DFT results

1. 2H-CuAlO2 (P63/mmc), -0.8% biaxial strain in the (10-10) plane: MACE-MPA-0 (machine-learned potential) volume 10 Å³ per atom [lab value: unstrained CuAlO2 (P63/mmc): volume 9.99 Å³/atom (diffraction)]
2. LaH₂I (R3̄m), +4.5% shear strain between [11-20] and [1-100]: PET-MAD-S 1.6+D3(BJ) (machine-learned potential) (remark: without LO-TO splitting) highest zone-center phonon frequency 1044 cm⁻¹